K2CdI2F2 (I4/mmm) was studied in rev-vdW-DF2, where its volume equals 27 Å^3/atom.
Within PBEsol, InP: InP with 1 Mg, 1 P and 1 Zn added, and 2 In removed, in charge state −1, structure 1536a3 is found to have an energy change from the start of -0.27 eV.
Sc3NiGa (C2/m) was studied in r2SCAN, where its maximum local magnetic moment equals 0.17 Bohr magnetons, its μ_0M_s equals 0.09 T, its absolute DOS spin polarization at E_F equals 5 % and its energy of the lowest non-ferromagnetic order relative to the ferromagnetic state equals 15 meV per magnetic atom.
Within r2SCAN+rVV10, lorándite TlAsS2 is found to have a net magnetic moment μ of 0.0 μ_B/atom.
Li2SrSnS4 (I-42m) was studied in r2SCAN+rVV10, where its net magnetic moment μ equals 0.0 μ_B/atom.
Within r2SCAN, the (001) surface of Pt3Zn (P2/m) is found to have a surface energy γ of 1.2 J m-2.
CsCl-type LiPd (Pm-3m) was studied in r2SCAN+rVV10, where its volume equals 13 Å^3/atom. When LiPd (Pm-3m) is measured, the volume is 13.31 Å³/atom (diffraction).
Zn2P2O7 (P21/c) was studied in r2SCAN, where its stabilisation energy of the self-trapped hole relative to the delocalised hole equals 0.69 eV and its depth of the hole polaron level equals 2.15 eV.
A (111) slab of CaRhSi (P213) was studied in r2SCAN, where its surface energy γ equals 1.2 J m-2.
ThGeTe (P4/nmm) was studied in r2SCAN, where its formation energy per atom equals -1.1 eV per atom.
C15 NaPt2 (Fd-3m) was studied in PBE, where its net magnetic moment μ equals 0.0 μ_B/atom.
A (110) slab of LaIrGe2 (Cmcm) was studied in r2SCAN (remark: on (110), nearest to Ge and La), where its E_FS(CH4 dissociation, adjacent fragments, r²SCAN) equals 0.60 eV.
Ca2YMg4Ge4 (Immm) was studied in r2SCAN, where its formation energy per atom equals -0.6 eV per atom.
high-temperature monoclinic BiPO4 was studied in r2SCAN, where its ε_elec from r2SCAN equals 3.79.
Within PBEsol, at the ground state's structure, Sr3AlO4F (I4/mcm) is found to have an estimated energy of the trivalent cerium 5d state below the bottom of the conduction band of 0.86 eV.
Mo3Sb (Pm-3n) was studied in r2SCAN, where its net magnetic moment μ equals 0.0 μ_B/atom.
TiNbSe4 (Cm) was studied in r2SCAN+rVV10, where its volumetric mass density equals 5.66 g/cc, its energy relative to the most stable decomposition products equals 87 meV atom⁻¹, its cohesive energy (E_coh) equals 4.82 eV per atom and its DOS at the Fermi level equals 0.20 per eV per atom.
Within r2SCAN+rVV10, NiHf2Te2 (R3m) is found to have a volumetric mass density of 9.03 g/cc, a cohesive energy (E_coh) of 5.09 eV per atom and a DOS at the Fermi level of 0.313 per eV per atom.
Within PBEsol, Er2NiSb2 (R3m) is found to have a volumetric mass density of 9.05 g/cc and a DOS at the Fermi level of 0.18 per eV per atom.
Within r2SCAN+rVV10, Ba3HfTi2O9 (Cm) is found to have a theoretical band gap of 2.6 eV.
Within r2SCAN+rVV10, RbSrCl3 (Pnma) is found to have a theoretical minimum direct band gap of 5.78 eV.
Within HSE06, Li5NBr2 (Immm) is found to have a theoretical band gap of 3.3 eV.
Within PBE, Cs2Ba2Au7Sn2 (R-3m) is found to have a net magnetic moment μ of 0.0 μ_B/atom.
Cu2O, doped with 10^17.1 cm⁻³ Na, grown at 1000 °C with anion share 0.62 was studied in HSE06 with PBEsol spin-orbit and vibrational shifts, where its acceptor ionization energy equals 0.145 eV.
BaRhGa (P4/nmm) was studied in PBE, where its volumetric mass density equals 6.19 g/cc, its energy relative to the most stable decomposition products equals -25 meV atom⁻¹, its cohesive energy (E_coh) equals 3.99 eV per atom and its DOS at the Fermi level equals 0.31 per eV per atom.
Within r2SCAN, La2O2(CN2) (Fmmm) is found to have a formation energy per atom of -2.3 eV per atom.
The (10-12) surface of YMgGeI (P3m1) was studied in r2SCAN, where its surface energy γ equals 0.4 J m-2.
Within r2SCAN, ZrIn2 (I41/amd) is found to have a volumetric mass density of 8.02 g/cc, an energy relative to the most stable decomposition products of -13 meV atom⁻¹, a cohesive energy (E_coh) of 3.90 eV per atom and a DOS at the Fermi level of 0.32 per eV per atom.
Within r2SCAN+rVV10, a (107) slab of Li2Ce4N4S3 (I4/mmm) is found to have a VBM depth below vacuum of 4.7 eV.
Within r2SCAN, BaPbHf2O6 (R3) is found to have a volume of 14 Å^3/atom.
Within RPBE, the (010) surface of Pd4Te (Cmcm) is found to have an O adsorption energy (RPBE) of 2.21 eV, a RPBE E_ad(OOH) of 4.39 eV and a RPBE adsorption energy of O relative to that of OOH of -2.17 eV.
Within PBE, K2Zr3Se6 (C2/m) (treated as non-magnetic) is found to have a volumetric mass density of 4.48 g/cc, a cohesive energy (E_coh) of 4.69 eV per atom and a DOS at the Fermi level of 0.41 per eV per atom.